M'-type gadolinium tantalate; mBEEF; largest single-site spin moment (m_max): 6.823 μ_B
Mn2FeIr2CoAl2 [P-4m2]; DFT-r2SCAN; largest single-site spin moment (m_max): 3.463 μ_B
magnesium manganese tungsten oxide (MgMnW₂O₈) [P2], superlattice with 1/1 periodicity; PBEsol+SOC (remark: not the ground state); largest single-site spin moment (m_max): 4.375 μ_B; maximum magnitude of the site-projected orbital moment: 0.007 μ_B
manganese cadmium selenide (MnCdSe₂) [P3̄m1], superlattice with 3/3 periodicity; DFT-HSE06 (remark: not the ground state); largest single-site spin moment (m_max): 4.479 μ_B
MnSeS [P3m1], 1 + 1 superlattice; HSEsol; largest single-site spin moment (m_max): 3.612 μ_B
Mg2Cd2CoCu3 [P4/mmm], 2 + 2 superlattice; DFT-PBEsol (remark: doubtful: differences from other cells or methods may come from unequal k-meshes, smearings or other settings); largest single-site spin moment (m_max): 1.088 μ_B
cerium gold germanide (CeAuGe) [P6₃mc]; DFT-r2SCAN; largest single-site spin moment (m_max): 0.759 μ_B [experiment: ordered moment = 1.1 μB (for Ce, neutron powder diffraction)]
Li₂MnBr₂Cl₂ [Cmmm], superlattice with 1/1 periodicity; EV93; largest single-site spin moment (m_max): 4.471 μ_B; spin-orbit-induced magnetic anisotropy energy (positive for an easy axis): -0.056 meV per atom; uniaxial magnetocrystalline anisotropy constant K_u (positive for easy axis): -0.423 MJ/m³; m_L (most magnetic element): 0.001 μ_B
SmBiO₂Br₂ [P4mm], superlattice with 1/1 periodicity; rev-vdW-DF2+SOC; largest single-site spin moment (m_max): 4.992 μ_B; maximum magnitude of the site-projected orbital moment: 2.196 μ_B
MoBO₄ [I4̄]; rSCAN; largest single-site spin moment (m_max): 0.816 μ_B
magnesium manganese selenide (MgMnSe₂) [P4/nmm], superlattice with 2/2 periodicity; DFT-r2SCAN (remark: not the ground state); largest single-site spin moment (m_max): 4.611 μ_B
molybdenum tantalum oxide (MoTaO₄) [P2/m]; HSE06+D3(BJ); largest single-site spin moment (m_max): 2.509 μ_B